Calculated properties

Al1 Au1 S2 (110) surface (space group P2/c), film thickness 15.7 Å | PBEsol | electron affinity (EA) 5.26 eV
Fe1 Pt2 V1 (space group Pmmn) | PBEsol (remark: doubtful; without LO-TO splitting) | top zone-centre optical mode 266 cm⁻¹
Al5 Sb3 Te3 (space group Pm), Br<sub>Te</sub> (2-fold site), 1 of 9 replaced | PBEsol (remark: doubtful) | substitutional energy -0.20 eV
Bi2 La1 O9 Sc3 (space group Cm) | mBJ (remark: doubtful) | m<sub>e</sub>* 1.47 m₀
TaPd (space group P4/nmm), Mo substituting for Ta, 1 in 16 | PBEsol | substitutional energy 1.05 eV
Ir8 O15 Si1 (space group R3), near configuration | HSE06 (remark: doubtful: it includes the strain energy of another functional's geometry) | pairwise interaction energy ΔE<sub>int</sub> (positive = repulsive) 2.708 eV
La1 O3 Sc1 (space group R-3) | HSE06 | atomic volume 14.3 A^3/atom; vs experiment: La1 O3 Sc1 (Pnma): volume = 13.31 Å³/atom (diffraction)
Fe1 Si1 U1 (010) surface (space group Pnma), film thickness 3.8 Å | r2SCAN | work function 4.29 eV
Al2 Ga9 In13 Se24 (space group P3), distant dopant pair | PET-OMAD-S+D3(BJ) (machine-learned potential) | pairwise interaction energy ΔE<sub>int</sub> (positive = repulsive) -0.069 eV
Cu9 In2 Ti1 (space group C2/m), Cu<sub>In</sub> (q = 0), 36-atom cell, chemical potentials of the pure elements | r2SCAN+rVV10 | formation energy 0.64 eV
Ca1 La2 Mg1 (space group P4mm) | MACE-MPA-0 (machine-learned potential) (remark: without LO-TO splitting) | top zone-centre optical mode 183 cm⁻¹
FeCo2Pt (space group I-4m2) | EAM (force field) | bulk modulus 186 GPa
Sc1 Ti3 (001) surface (space group Pmmn), film thickness 20.9 Å | GAM | work function 3.28 eV
Cu2HgSnS4 (space group I-42m), Ag substituting for Sn, 1 in 5 | PBEsol | calculated energy gap between occupied and unoccupied states 0.000 eV
Al3 V2 (space group C2/m), neutral antisite vanadium on the Al sublattice (14-fold site), V-rich limit, 30-atom supercell | MS-B86bl (remark: doubtful: it includes the strain energy of another functional's geometry) | formation energy 0.22 eV
In2 S1 Se3 Zn1 (space group P1), I<sub>Se</sub> (site 2 of 3), 1 of 15 replaced | PBEsol | substitutional energy 1.06 eV
Cu1 Fr1 O1 (space group Cmcm) | PET-MAD-S 1.6 (machine-learned potential) | shear modulus (VRH average) 9.51 GPa | VRH-averaged elastic modulus E 24.71 GPa | Poisson's ratio from the Hill-averaged bulk and shear moduli 0.298 | longitudinal wave speed c<sub>L</sub> in a polycrystal 2.342 km s⁻¹ | S-wave velocity of the polycrystalline material 1.255 km s⁻¹ | Debye temperature Θ<sub>D</sub> from the average sound velocity 137.9 K
Nb1 Sc2 Zn1 (space group P4/mmm) | SevenNet-l3i5 (machine-learned potential) | atomic volume 20.0 A^3/atom
Sr5Au2Ga (space group Fmmm), Hg substituting for Ga, 1 in 4 | LDA | DOS near E<sub>F</sub> (about ±0.4 eV) 0.792 states/eV per atom
Pt1 Ta1 (001) surface (space group Pmma), film thickness 19.9 Å | HSE06 (remark: doubtful: it includes the strain energy of another functional's geometry) | specific surface energy 2.54 J m-2
Ba2ZrRhO6 (space group Fm-3m), Hf substituting for Zr, 1 in 4 | r2SCAN | lattice constant a 8.179 Å | average distance from the impurity site to the 6 nearest atoms 2.068 Å | ΔV/V (per-atom volumes) -0.335 %
Ba2CuWO6 (space group I4/mmm), neutral Ba vacancy, 30-atom cell, from the pure elements | r2SCAN | formation energy 9.17 eV
NaAuPbTe2 (space group P-1), Sn substituting for Pb, 1 in 6 | r2SCAN | lattice constant a 4.977 Å | lattice parameter b 7.943 Å | cell parameter along the c axis 8.311 Å | average distance from the impurity site to the 6 nearest atoms 3.276 Å | ΔV/V (per-atom volumes) -0.433 %
Ni7 Ru1 (space group Fm-3m) | r2SCAN | DOS near E<sub>F</sub> (about ±0.4 eV) 1.065 states/eV per atom | spin polarization near E<sub>F</sub> -63.48 % | max. atomic spin moment m<sub>s</sub> 1.572 μ_B